v2-sregTM predicts that Mn5Pd (Amm2, orthorhombic) has a theoretical Eg of 0.0 eV.

HSEsol gives CrPt5 (Pm, monoclinic) (lattice parameters set to CrAu5 values) a theoretical Eg of 0.0 eV.

hybrid DFT (HSE06) predicts that stannite Cu2HgSnSe4 ((001) plane strained biaxially by +2.4%) has a theoretical Eg of 0.2 eV. In experiments on unstrained Cu2HgSnSe4 (stannite, I-42m), the band gap is 0.17 eV (300 K, direct).

mBEEF predicts that HfZrSbAs (P-6m2) has a theoretical Eg of 0.0 eV.

r2SCAN+D3(BJ) predicts that C4N5Se3 (P-1, triclinic) ((001) plane strained biaxially by -1%) has a theoretical Eg of 0.0 eV.

HISS+SOC predicts that In2B3AsSb4 (R3m) has a theoretical Eg of 0.0 eV.

DFT (PBEsol) gives Ti5In4Ge (P4/mmm) a theoretical Eg of 0.0 eV.

DFT-LDA predicts that Ba2ZrTiO6 (P4/mmm, tetragonal) has a theoretical Eg of 1.8 eV. In the lab, Ba2ZrTiO6 (alloy, Pm-3m) shows a band gap of 3.3 eV (diffuse reflectance).

WC predicts that Mn2FePd6 (Fmmm, orthorhombic) (applied [100]–[010] shear of +4.5%) (remark: not the ground state) has a theoretical Eg of 0.0 eV.

GW (G0W0@r2SCAN) gives Y4GaScN6 (C2/m, monoclinic) a theoretical Eg of 1.4 eV.

DFT (r2SCAN) gives CuGa2PS2 (I-4m2, tetragonal) (+1.5% [001] uniaxial strain) a theoretical Eg of 0.8 eV.

r2SCAN+rVV10 predicts that InAl4N2P3 (R3m, rhombohedral) ((0001) plane strained biaxially by +2%) has a theoretical Eg of 0.3 eV.